Experiment gives La3B2N5 (monoclinic) a density of 6.162 g/cm³ (X-ray density). With r2SCAN meta-GGA, we obtain for monoclinic La3B2N5 [P2_1/c, no. 14] a shear modulus of elasticity of 71.0 GPa, a Young's modulus of 180 GPa, a Poisson ratio of 0.27, a ρ of 6.16 g/cc, a bulk modulus B of 130 GPa and a universal elastic anisotropy index of 0.05. Calculations on rhombohedral CuScOS [R-3m, no. 166] with r2SCAN meta-GGA yield a shear modulus of elasticity of 58.4 GPa, a Young's modulus of 153 GPa, a Poisson ratio of 0.31, a ρ of 4.78 g/cc, a bulk modulus B of 133 GPa and a universal elastic anisotropy index of 0.24. In experiments on ZrTiO4 (alloy, Pbcn), the Young's modulus is 161 GPa (impulse excitation on ceramics of several porosities). In experiments on ZrTiO4 (columbite-type (alpha-PbO2), disordered cations, Pbcn), the bulk modulus is 144 GPa (ceramic, 300 K, high-pressure x-ray diffraction). In experiments on ZrTiO4 (orthorhombic, Pbcn), the density is 5.15 g/cm³ (theoretical density from unit cell). Calculations on triclinic ZrTiO4 [P1, no. 1] with r2SCAN meta-GGA yield a shear modulus of elasticity of 79.7 GPa, a Young's modulus of 210 GPa, a Poisson ratio of 0.32, a ρ of 5.12 g/cc, a bulk modulus B of 186 GPa and a universal elastic anisotropy index of 0.67. With r2SCAN meta-GGA, we obtain for orthorhombic BaCaMg [Imma, no. 74] a shear modulus of elasticity of 8.2 GPa, a Young's modulus of 21.2 GPa, a Poisson ratio of 0.28, a ρ of 2.60 g/cc, a bulk modulus B of 16.2 GPa and a universal elastic anisotropy index of 0.12. With r2SCAN+U, we obtain for orthorhombic BaSr2FeO5 [Immm, no. 71] a shear modulus of elasticity of 40.1 GPa, a Young's modulus of 107 GPa, a Poisson ratio of 0.33, a ρ of 5.56 g/cc, a bulk modulus B of 108 GPa and a universal elastic anisotropy index of 2.5. As measured, USbAs (P4/nmm) has a density of 9.9 g/cm³ (Cu2Sb type, X-ray density, X-ray diffraction). With r2SCAN meta-GGA, we obtain for tetragonal USbAs [P4/nmm, no. 129] a shear modulus of elasticity of 48.8 GPa, a Young's modulus of 121 GPa, a Poisson ratio of 0.24, a ρ of 9.68 g/cc, a bulk modulus B of 75.9 GPa and a universal elastic anisotropy index of 0.39. Calculations on LiGaSi2O6 clinopyroxene [C2/c, no. 15] with r2SCAN meta-GGA yield a shear modulus of elasticity of 70.1 GPa, a Young's modulus of 178 GPa, a Poisson ratio of 0.27, a ρ of 3.74 g/cc, a bulk modulus B of 126 GPa and a universal elastic anisotropy index of 0.56. Calculations on tetragonal Ag4Au4Ga [I4/mmm, no. 139] with r2SCAN meta-GGA yield a shear modulus of elasticity of 23.3 GPa, a Young's modulus of 65.8 GPa, a Poisson ratio of 0.41, a ρ of 13.8 g/cc, a bulk modulus B of 123 GPa and a universal elastic anisotropy index of 1.7. Calculations on orthorhombic CeSi5 [Immm, no. 71] with r2SCAN meta-GGA yield a shear modulus of elasticity of 62.0 GPa, a Young's modulus of 151 GPa, a Poisson ratio of 0.22, a ρ of 4.44 g/cc, a bulk modulus B of 85.3 GPa and a universal elastic anisotropy index of 0.17. With r2SCAN meta-GGA, we obtain for orthorhombic MnRu3Al2 [Cmmm, no. 65] a shear modulus of elasticity of 126 GPa, a Young's modulus of 317 GPa, a Poisson ratio of 0.26, a ρ of 8.60 g/cc, a bulk modulus B of 216 GPa and a universal elastic anisotropy index of 0.15. Calculations on orthorhombic Zr2Rh5Ir [Pbam, no. 55] with r2SCAN meta-GGA yield a shear modulus of elasticity of 128 GPa, a Young's modulus of 326 GPa, a Poisson ratio of 0.27, a ρ of 12.1 g/cc, a bulk modulus B of 240 GPa and a universal elastic anisotropy index of 0.42. In the lab, LiCaGaN2 (monoclinic) shows a density of 4.042 g/cm³ (173 K, calculated from X-ray cell). Calculations on monoclinic LiCaGaN2 [P2_1/c, no. 14] with r2SCAN meta-GGA yield a shear modulus of elasticity of 91.9 GPa, a Young's modulus of 218 GPa, a Poisson ratio of 0.18, a ρ of 4.10 g/cc, a bulk modulus B of 115 GPa and a universal elastic anisotropy index of 0.14. With r2SCAN meta-GGA, we obtain for rhombohedral Ba2Pt6AlAs [R-3m, no. 166] a shear modulus of elasticity of 29.7 GPa, a Young's modulus of 81.8 GPa, a Poisson ratio of 0.38, a ρ of 11.8 g/cc, a bulk modulus B of 113 GPa and a universal elastic anisotropy index of 1.2. With r2SCAN meta-GGA, we obtain for cubic Sc2MgAl [Fm-3m, no. 225] a shear modulus of elasticity of 47.0 GPa, a Young's modulus of 115 GPa, a Poisson ratio of 0.22, a ρ of 2.82 g/cc, a bulk modulus B of 68.0 GPa and a universal elastic anisotropy index of 2.7. With r2SCAN meta-GGA, we obtain for triclinic LiPbP3O9 [P-1, no. 2] a shear modulus of elasticity of 27.0 GPa, a Young's modulus of 68.1 GPa, a Poisson ratio of 0.26, a ρ of 4.21 g/cc, a bulk modulus B of 42.2 GPa and a universal elastic anisotropy index of 1.9. Calculations on MgRh4Zn2In [P4/mmm] with r2SCAN meta-GGA yield a shear modulus of elasticity of 77.1 GPa, a Young's modulus of 201 GPa, a Poisson ratio of 0.30, a ρ of 9.80 g/cc, a bulk modulus B of 170 GPa and a universal elastic anisotropy index of 0.39. Calculations on orthorhombic ZnGeO3 [Pnma, no. 62] with r2SCAN meta-GGA yield a shear modulus of elasticity of 117 GPa, a Young's modulus of 302 GPa, a Poisson ratio of 0.28, a ρ of 6.67 g/cc, a bulk modulus B of 232 GPa and a universal elastic anisotropy index of 0.04. Calculations on rhombohedral SrY3Rh8 [R3m, no. 160] with r2SCAN meta-GGA yield a shear modulus of elasticity of 58.2 GPa, a Young's modulus of 155 GPa, a Poisson ratio of 0.33, a ρ of 9.12 g/cc, a bulk modulus B of 153 GPa and a universal elastic anisotropy index of 0.29. Experiment gives LiAsO3 (C2/c) a density of 3.66 g/cm³ (single crystal, pycnometry). Calculations on monoclinic LiAsO3 [C2/c, no. 15] with r2SCAN meta-GGA yield a shear modulus of elasticity of 33.4 GPa, a Young's modulus of 82.7 GPa, a Poisson ratio of 0.24, a ρ of 3.72 g/cc, a bulk modulus B of 47.6 GPa and a universal elastic anisotropy index of 1.0. Calculations on tetragonal CuAgZn5 [P4/mmm, no. 123] with r2SCAN meta-GGA yield a shear modulus of elasticity of 36.4 GPa, a Young's modulus of 97.1 GPa, a Poisson ratio of 0.33, a ρ of 7.88 g/cc, a bulk modulus B of 97.2 GPa and a universal elastic anisotropy index of 1.6. With r2SCAN meta-GGA, we obtain for trigonal LaScPt2Zn2 [P-3m1, no. 164] a shear modulus of elasticity of 19.5 GPa, a Young's modulus of 55.0 GPa, a Poisson ratio of 0.41, a ρ of 9.91 g/cc, a bulk modulus B of 96.7 GPa and a universal elastic anisotropy index of 0.78. Calculations on rhombohedral Sn2SeS3 [R-3m, no. 166] with r2SCAN+rVV10 yield a shear modulus of elasticity of 21.0 GPa, a Young's modulus of 52.2 GPa, a Poisson ratio of 0.24, a ρ of 4.71 g/cc, a bulk modulus B of 24.2 GPa and a universal elastic anisotropy index of 6.0. Calculations on RhPtGe [F-43m] with r2SCAN meta-GGA yield a shear modulus of elasticity of 68.5 GPa, a Young's modulus of 185 GPa, a Poisson ratio of 0.35, a ρ of 12.9 g/cc, a bulk modulus B of 206 GPa and a universal elastic anisotropy index of 0.56. Calculations on orthorhombic KVO2(SO4)·H2O [P2_12_12_1, no. 19] with r2SCAN meta-GGA yield a shear modulus of elasticity of 18.8 GPa, a Young's modulus of 47.2 GPa, a Poisson ratio of 0.26, a ρ of 2.73 g/cc, a bulk modulus B of 31.7 GPa and a universal elastic anisotropy index of 0.48.